DFT results

[r²SCAN] barium calcium oxide BaCa₂O₃ (space group P3̄m1), temperature: 300, grain: 1: lattice contribution to the c-axis thermal conductivity at 300 K from Boltzmann transport theory at the r2SCAN level = 3.24 W/(m K)
[r²SCAN+rVV10] ordered Mg₀.₅Cd₀.₅SnP₂ (space group I4̄): V/N = 25.0 Å³ per atom
[r²SCAN+rVV10] Ag₂CdSnSeS₃ (space group Cm): calculated density = 5.18 g cm⁻³, formation energy with respect to competing phases = 23 meV atom⁻¹, cohesive energy = 3.30 eV atom⁻¹
[r²SCAN+rVV10] KSbSe₂(1 0 1̄) slab (space group P1̄): surface formation energy = 0.27 J/m²
[r²SCAN] Y₃O₄Br (space group Cmcm): calculated density = 4.93 g cm⁻³, formation energy with respect to competing phases = 0 meV atom⁻¹, cohesive energy = 6.76 eV atom⁻¹
[HSE] CuPt-ordered Ga₀.₅Al₀.₅As: computed E_gap = 1.72 eV
[r²SCAN] MnCoGa (space group P4/mmm): bulk modulus K = 123 GPa
[r²SCAN] calcium zinc nitride CaZn₂N₂ (space group P3̄m1), (101̄1) facet: surface formation energy = 0.94 J/m²
[r²SCAN+U] Li3FeV4O12 (space group C2): V/N = 11.5 Å³ per atom
[r²SCAN+rVV10, at 300 K with vibrations] potassium manganese selenide K₂MnSe₂ (space group Ibam): phonon-corrected volume V at 300 K from the r2SCAN meta-GGA = 29.94 Å³ per atom [experiment: volume = 30.44 Å³/atom (diffraction)]
[HSE06+D3] SiAs₂Te₄ (space group R3̄m): computed E_gap = 0.00 eV
[r²SCAN with independent particles and HSE06's gap] Ba₂Bi₂O₂Te₃ (space group C2/m), gap: HSE06, wavelength: 1550, thickness: 500: difference in optical absorption threshold between polarizations = 0.35 eV, linear absorption coefficient at a wavelength of 1550 nm = 0.00 per μm, photovoltaic efficiency limit for an absorber thickness of 500 nm = 23.1 %, independent-particle electronic dielectric constant = 10.65
[r²SCAN+rVV10] K3AsSe3 (space group P213), (111) surface: surface formation energy = 0.35 J/m²
[r²SCAN+U] Ba2Cu(AsO4)2 (space group C2/m): V/N = 17.3 Å³ per atom
[r²SCAN+rVV10] GeSeS (space group I212121): V/N = 25.2 Å³ per atom
[r²SCAN+U] Ca₂Co(SO₃)₃ (space group P1̄): ΔHf = -2.04 eV atom⁻¹
[r²SCAN+rVV10] Ba₃(BO₃)P(101̄0) slab (space group P6₃/mmc): surface formation energy = 0.86 J/m²
[r²SCAN+rVV10] magnesium cadmium sulfide Mg₂CdS₃ (space group Cmc2₁), (0 1 0) facet: surface formation energy = 0.66 J/m²
[r²SCAN] Na₃SbO₄ (space group P2/c): calculated density = 4.36 g cm⁻³, formation energy with respect to competing phases = -95 meV atom⁻¹, cohesive energy = 3.97 eV atom⁻¹
[HSEsol] indium aluminum nitride InAl₂N₃ (space group Cmc2₁): V/N = 11.6 Å³ per atom
[r²SCAN] yttrium rhodium oxide Y₃RhO₆ (space group R3̄): ΔHf = -3.12 eV atom⁻¹
[r²SCAN] ZrPd6Cu (space group P4/mmm): bulk modulus K = 179 GPa
[r²SCAN+rVV10] Ba₂P₂Se₆(1 0 2̄) slab (space group P2₁/c): surface formation energy = 0.38 J/m²
[r²SCAN, from the Fermi surface] Ca-Hg compound Ca₃Hg (space group Pnma): mean free-carrier plasma frequency ωpl = 2.11 eV